Simulation summary

r2SCAN gives Mg6WTeO12 (space group R-3) (with the lattice vectors of Mg6TeSeO12) an average nearest-neighbour interatomic distance of 1.935 angstrom and an average nearest-neighbor distance at the 6-coordinate W site of 1.918 angstrom.

In the lab, SiO2 (P41212) shows a formation enthalpy of -908.3 kJ/mol, or -3.138 eV/atom (298 K). WC gives α-cristobalite silica a formation energy of -2.81 eV atom⁻¹.

r2SCAN predicts that Ga6P5As (space group Cm) has an a-axis length of 16.90 angstrom, a b of 3.880 angstrom, a cell length c of 7.761 angstrom, a crystallographic density D_x of 4.345 g/cm3, an average nearest-neighbour interatomic distance of 2.365 angstrom and a β angle of the conventional unit cell of 103.3 deg.

PBE+D3(BJ) gives VZrS2Se2 (space group P-3m1) (biaxial ε_∥ = -1.5%, (0001) plane) a volume per atom of 19.6 Å³/atom.

PBE gives Li2FeTe2 (space group P-4m2) (remark: not the ground state) an a-axis length of 4.410 angstrom, a cell length c of 6.658 angstrom, a crystallographic density D_x of 4.168 g/cm3, an average nearest-neighbour interatomic distance of 2.730 angstrom, a minimum first-shell distance around Li of 2.707 angstrom and a longest Li–neighbour distance in the first coordination sphere of 2.820 angstrom.

PBE+D3(BJ) predicts that selenium dioxide (SeO2) (space group Pmc21) has a hole effective mass (harmonic mean over directions) of 2.339 m₀.

LDA predicts that Si4C3Ge (space group P3m1) has an electronic DOS in a window of about ±0.2 eV centered on the Fermi energy of 0.230 states/eV per atom.

PBE gives Cd2SSe (space group R-3m) (remark: doubtful) a cell length c of 19.43 angstrom.

HSE03 predicts that BiSbSeTe2 (space group Cm) (remark: doubtful: it includes the strain energy of another functional's geometry) has a total energy with respect to the C2/m configuration with 56% unlike-atom pairs of 1.866 meV atom⁻¹.

When InS (Pnnm) is measured, the volume is 23.29 Å³/atom (diffraction). PET-OMat-S+D3(BJ) (machine-learned potential) gives indium monosulfide (InS) (space group P-6m2) a volume per atom of 26.2 Å³/atom.

r2SCAN+rVV10 predicts that CdI2-type hafnium diselenide (sheared by +2.4% between the [11-20] and [0001] axes) (remark: doubtful) has an electron band mass of 0.43 m₀.

PBEsol predicts that TlAsGe2N4 (space group I-4) has an electronic DOS in a window of about ±0.2 eV centered on the Fermi energy of 0.678 states/eV per atom.

HSE06 gives CdPTe3 (space group C2/m) (biaxial ε_∥ = +3.6%, (001) plane) a calculated energy gap of 1.02 eV.

EAM (force field) gives W2MoCo (space group Fm-3m) (uniaxially strained by +1.6% along [111]) a strain energy E_s of 3.599 meV atom⁻¹ and a uniaxial stress σ (positive in tension) of 4.702 GPa.

LDA (VWN) gives Sc2InAlN4 (space group R-3m) (+1.2% biaxial strain in the (0001) plane) a calculated energy gap of 1.28 eV.

TPSS gives cubic perovskite KMnF3 (space group Pm-3m) a magnetic moment of 0.00 μ_B/atom.

PBE gives YAlGa2N4 (space group Pm) a bulk modulus B_0 of 148 GPa.

HSE06 gives Ba3ZrTi2O9 (space group Pmm2) (uniaxially strained by -2% along [001]) a calculated minimum vertical band gap of 3.925 eV.

When MgGeN2 (Pna21) is measured, the band gap is 4.28 eV (film, optical transmittance). PBE predicts that magnesium germanium nitride (MgGeN2) (space group R-3m) (uniaxially strained by -1.6% along [0001]) has a calculated minimum vertical band gap of 2.763 eV.

Experimentally, unstrained AuO2F6 (P-1) has a volume of 13.06 Å³/atom (diffraction). r2SCAN+D3(BJ) gives AuO2F6 (space group P-1) (uniaxially strained by -2% along [100]) a volume per atom of 12.4 Å³/atom.

SCAN gives HfTi2Si3C6 (space group P31m) a calculated minimum vertical band gap of 1.391 eV.

mBJ gives Sr3HfTi2O9 (space group Cmmm) a calculated minimum vertical band gap of 3.506 eV.

PBEsol gives WAlN2 (space group P63/mmc) a calculated energy gap of 0.00 eV.

PBEsol predicts that Mn2FeNi3 (space group Pmmm) has a formation energy of 0.02 eV atom⁻¹.